DFT results

monoclinic Cs$_2$UO$_2$Cl$_4$ (C2/m, No. 12), +2.25% biaxial strain in the (001) plane, other dimensions held; DFT-r2SCAN (remark: without LO-TO splitting); highest optical phonon frequency at Γ: 911 cm-1; vs lab value: unstrained Cs2UO2Cl4 (C2/m): highest zone-centre phonon = 922 cm⁻¹ (infrared spectroscopy)
Gd3Si7 (Cmmm); DFT-r2SCAN (remark: without LO-TO splitting); highest optical phonon frequency at Γ: 441 cm-1